Simulation summary

ordered InCl0.5Br0.5 [R-3m, no. 166] / DFT (PBE) / calculated Eg^dir 1.015 eV
ordered Cd0.25Zn0.75S [Pm, no. 6], -1.6% biaxial strain in the (100) plane / Stillinger-Weber (force field) / strain-induced change in total energy 4.814 meV atom⁻¹ / average in-plane stress (tensile positive) -2.310 GPa
Bi2MnTe4, 2D sheet / HSE06 hybrid DFT / electron affinity χ 3.77 eV
Ir2AgCuAl12 [P3m1] / DFT (PBEsol) / N(E) within ~0.4 eV of EF 0.279 states/eV per atom
WMoIr2O8 [Pmmm] / MACE-MPA-0 (machine-learned potential) (remark: doubtful: it relaxed to a cell whose proportions differ from the given one's by over 8%) / average volume per atom 11.7 Å^3/atom
Nb5TaAsP5 [Cm, no. 8], +0.75% shear strain between [001] and [010] / DFT (PBEsol) / N(E) within ~0.4 eV of EF 0.256 states/eV per atom / strain-induced change in total energy 0.547 meV atom⁻¹ / tangential stress 1.490 GPa
InNbS2 [P-6m2, no. 187] / DFT (PBE) / N(E) within ~0.2 eV of EF 0.365 states/eV per atom
bcc Pb / DFT (PBEsol) / ρ 11.53 g cm⁻³ / nearest-neighbor distance averaged over all atoms 3.385 Å / lattice constant a 3.908 Å / mean Pb-site bond distance (CN = 8) 3.385 Å [experimental value: Pb (Fm-3m): density 11350 kg/m³, or 11.35 g/cm³ (293 K)]
K2SbNbO6 [Pm, no. 6] / DFT (PBEsol) (remark: doubtful: it relaxed to a cell whose proportions differ from the given one's by over 8%) / static dielectric constant κ 30.8
VHfO4 [Cmmm, no. 65], -1.5% biaxial strain in the (001) plane / DFT (PBEsol) / net spin moment 0.17 μB per atom
SiO2 [I4_1/amd, no. 141] / HSEsol / calculated Eg^dir 8.888 eV [experimental value: SiO2 (P42/mnm): optical gap 8.75 eV (single crystal, 290 K, optical absorption threshold)]
NiRu3Si4 [R3, no. 146] / DFT (PBE) / N(E) within ~0.2 eV of EF 0.678 states/eV per atom
tetragonal ZrOS [P4/nmm], -1% uniaxial strain along [110] / PBE0 / calculated Eg^dir 2.202 eV
ordered SrHf0.5Ti0.5O3 [P4/mmm, no. 123], at 12 GPa / r2SCAN meta-GGA / average volume per atom 12.2 Å^3/atom
Ru8La3B6 [Fmmm, no. 69], +3.6% shear strain between [100] and [001] / r2SCAN meta-GGA / N(E) within ~0.4 eV of EF 0.635 states/eV per atom / strain-induced change in total energy 3.867 meV atom⁻¹ / tangential stress 2.737 GPa
In2Sc2YN5 [Imm2, no. 44], -0.8% biaxial strain in the (001) plane / DFT (PBE) / strain-induced change in total energy 1.866 meV atom⁻¹ / average in-plane stress (tensile positive) -2.948 GPa